Formula  Space group  measured  Method  Isotropic shear modulus [GPa]  Isotropic Young's modulus [GPa]  Isotropic Poisson's ratio  Elastic constant C11 [GPa]  Elastic constant C12 [GPa]  Elastic constant C13 [GPa]
hcp scandium  P63/mmc  shear modulus = 29.7 GPa (α), Young's modulus = 74.4 GPa (CRC handbook value), Poisson's ratio = 0.279 (α), C11 = 98.1 GPa (α, close-packed hexagonal, single crystal, 300 K), C12 = 45.7 GPa (α, hexagonal close-packed, single crystal, 293 K, adiabatic), C13 = 29.4 GPa (α, close-packed hexagonal, single crystal, 300 K)  B3LYP  37.5  92.5  0.234  109  46.2  20.6
indium nitride (InN)  -  C12 = 104 GPa (wurtzite, 300 K); InN (P63mc): C11 = 225 GPa (film, grazing-incidence inelastic x-ray scattering), C13 = 108 GPa (film, grazing-incidence inelastic x-ray scattering)  r2SCAN+D4  56.6  150  0.325  226  113  94.2